{"formula": "face-centered cubic Co", "xc": "PBE", "stiffness matrix element C12 [GPa]": 174.6, "stiffness matrix element C44 [GPa]": 148.2, "max. atomic spin moment ms [μB]": 1.746, "polycrystalline Poisson's ratio ν (Hill average)": 0.292, "longitudinal wave speed cL in a polycrystal [km/s]": 6.321, "transverse wave speed cT in a polycrystalline solid [km/s]": 3.429, "measured": "C12 = 160 GPa (298 K), C44 = 92 GPa (298 K), Poisson's ratio = 0.337 (β (fcc), 298 K); Co (P63/mmc): longitudinal speed of sound = 5.73 km/s (polycrystal), transverse speed of sound = 3.049 km/s (298 K); Co (cubic close-packed (fcc), nanocrystalline, Fm-3m): ordered moment = 1.8 μB (film, 21.6 nm, for Co, 300 K, SQUID magnetometry)"}
{"formula": "Ni", "xc": "LDA", "stiffness matrix element C12 [GPa]": 207.7, "stiffness matrix element C44 [GPa]": 159.2, "max. atomic spin moment ms [μB]": 0.633, "polycrystalline Poisson's ratio ν (Hill average)": 0.304, "longitudinal wave speed cL in a polycrystal [km/s]": 6.478, "transverse wave speed cT in a polycrystalline solid [km/s]": 3.437, "measured": "C12 = 154.9 GPa (single crystal, 300 K), C44 = 122 GPa (fcc, single crystal), ordered moment = 0.62 μB (for Ni, neutron scattering), Poisson's ratio = 0.306 (293 K), longitudinal speed of sound = 5.79 km/s, transverse speed of sound = 2929 m/s, or 2.929 km/s (293 K, unmagnetised, soft)"}
{"formula": "bcc Fe", "sg": "Im-3m", "xc": "PBEsol", "stiffness matrix element C12 [GPa]": 178.9, "stiffness matrix element C44 [GPa]": 128.0, "max. atomic spin moment ms [μB]": 2.070, "polycrystalline Poisson's ratio ν (Hill average)": 0.304, "longitudinal wave speed cL in a polycrystal [km/s]": 6.522, "transverse wave speed cT in a polycrystalline solid [km/s]": 3.459, "measured": "C12 = 135 GPa (α, single crystal, 298 K), C44 = 112 GPa (bcc, extrapolated to 0 K), ordered moment = 2.2 μB (for Fe, neutron scattering), Poisson's ratio = 0.29 (polycrystal, 295 K), longitudinal speed of sound = 5957 m/s (293 K, soft iron), transverse speed of sound = 3226 m/s (bcc, polycrystal)"}